{"compound": "ordered SrCaCdAsSb₀.₅P₀.₅", "space_group": "Cm", "method": "WC", "remark": "doubtful: it includes the strain energy of another functional's geometry", "formation energy [eV/atom]": -0.94}
{"compound": "MgHgO2", "space_group": "C2/c", "method": "DFT (PBEsol)", "calculated smallest direct gap [eV]": 2.193}
{"compound": "ordered Ge₀.₆₂₅Si₀.₃₇₅", "space_group": "Cm", "system": "-2% (010) biaxial strain", "method": "PET-OMat-S (machine-learned potential)", "lowest optical phonon at the zone centre (negative if imaginary) [cm⁻¹]": 63.89}
{"compound": "27R-silicon carbide", "space_group": "R3m", "system": "+3% [1-100] uniaxial strain", "method": "non-SCC DFTB (tight binding)", "remark": "without LO-TO splitting", "highest zone-center phonon frequency [cm-1]": 793, "measured": "unstrained SiC (3-layer polytype, F-43m): highest zone-centre phonon 795 cm⁻¹ (Raman)"}
{"compound": "Mo₆GaSb", "space_group": "Pm-3", "method": "PET-OMat-S (machine-learned potential)", "volume [Å³/atom]": 16.0}
{"compound": "CaYCo2Ge2", "space_group": "P-3m1", "method": "HSE06 hybrid DFT", "volume [Å³/atom]": 18.6}
{"compound": "LiPr₂O₃H", "space_group": "Immm", "method": "DFT (PBEsol)", "formation energy [eV/atom]": -2.59}
{"compound": "SrIrGe₃", "space_group": "I4mm", "method": "N12", "formation energy [eV/atom]": -0.53}